1. HgCr2O4 (mercury chromite) [#141], biaxially strained by -3% in the (100) plane, cell otherwise fixed: r2SCAN largest spin moment on one atom 2.383 μB, mean in-plane stress, positive in tension -13.30 GPa [measured: HgCr2O4 (Fd-3m): ordered moment 1.74 μB (for Cr, assuming a single magnetic phase, at a low temperature, by neutron diffraction, on a polycrystal)]
2. As2BaMnO2SrZn2 [#107], under biaxial strain of +0.5% in the (001) plane: HSE06 largest spin moment on one atom 4.465 μB
3. Co3NiPtRu5 [#99]: PBEsol largest spin moment on one atom 0.803 μB
4. Fe2S3N [C2/m], C2/m order with 0% unlike pairs: HSE12s largest spin moment on one atom 1.907 μB
5. Co3H8O12P2 [#14]: TPSSh largest spin moment on one atom 2.711 μB
6. F4MnZn [#2]: r2SCAN (remark: not the ground state) largest spin moment on one atom 4.408 μB, energy relative to the Pnc2 order 1.126 meV/atom
7. Ag2CuF4 [Cmce], +1% biaxial strain in the (001) plane, other dimensions held: HSE06 largest spin moment on one atom 0.768 μB
8. Cl7FeW [#1]: LDA largest spin moment on one atom 3.337 μB
9. YCr2AlO6 [R3], R3 order with 50% unlike pairs: HSEsol (remark: not the ground state) largest spin moment on one atom 2.628 μB
10. Rb2FeO4 (rubidium ferrate(VI)) [#63], ferromagnetic: PBEsol largest spin moment on one atom 1.253 μB
11. CoCr8ScSi2 [#141]: PBE largest spin moment on one atom 0.720 μB
12. Rb2MnBr4 [Fmmm], +2% uniaxial strain along [001], other dimensions held: HSE06 largest spin moment on one atom 4.518 μB
13. FeNaO3 [#148]: r2SCAN largest spin moment on one atom 2.490 μB
14. CaCl5Ti [#15]: PBEsol largest spin moment on one atom 0.819 μB
15. Ba2MnO6Pb [#164], moments aligned ↑↑↓: LDA+U largest spin moment on one atom 3.024 μB
16. F6Ni2Pb [#162]: HSE06 largest spin moment on one atom 1.786 μB
17. BaMnO8Sb2 [#12], at the lattice parameters of BaMnAs2O8: PBEsol largest spin moment on one atom 2.642 μB
18. C14H8Fe2N6O4S4 [#2], under 8 GPa pressure: LDA largest spin moment on one atom 1.504 μB
19. CoO6PdSr [#162], uniaxial strain ∥ [0001]: -1%: optPBE-vdW largest spin moment on one atom 1.107 μB
20. CrHf2N5Zr2 [#71], AFM, alternating (110) planes: HSE06 largest spin moment on one atom 2.561 μB
21. AsBMnO [#26]: HSE12 largest spin moment on one atom 4.329 μB
22. CoMn2Si3 [#65], uniaxial strain ∥ [100]: +3%: r2SCAN largest spin moment on one atom 2.239 μB, uniaxial stress, positive in tension 7.364 GPa
23. Mg3MnO4 [Pmmm]: optB86b-vdW largest spin moment on one atom 4.311 μB
24. RbLi2CrO4 [I-42m], spins alternating (001) planes: HSE06 largest spin moment on one atom 0.975 μB
25. C14H20CuF12N2O2 [#13], under 1.5 GPa pressure: r2SCAN largest spin moment on one atom 0.617 μB
26. Ga5O12Tb3 [#230]: PBEsol+SOC largest spin moment on one atom 5.753 μB, largest orbital moment on one atom, in size 1.608 μB
27. Cu2CoCl4 [I-42m]: r2SCAN largest spin moment on one atom 2.487 μB
28. N2NiOSr3 [#123]: M06-SX largest spin moment on one atom 1.283 μB
29. Ag2FeS4Tl [#82], at the lattice parameters of Ag2TlInS4: HSE06 largest spin moment on one atom 3.893 μB
30. Cl4MnSr [#10], magnetic configuration: parallel: rev-vdW-DF2 largest spin moment on one atom 4.444 μB
31. Mg7MnO8 [#123]: PBEsol largest spin moment on one atom 4.363 μB
32. Br12OsS2 [#12], under 1.5 GPa pressure: r²SCAN+rVV10 largest spin moment on one atom 1.273 μB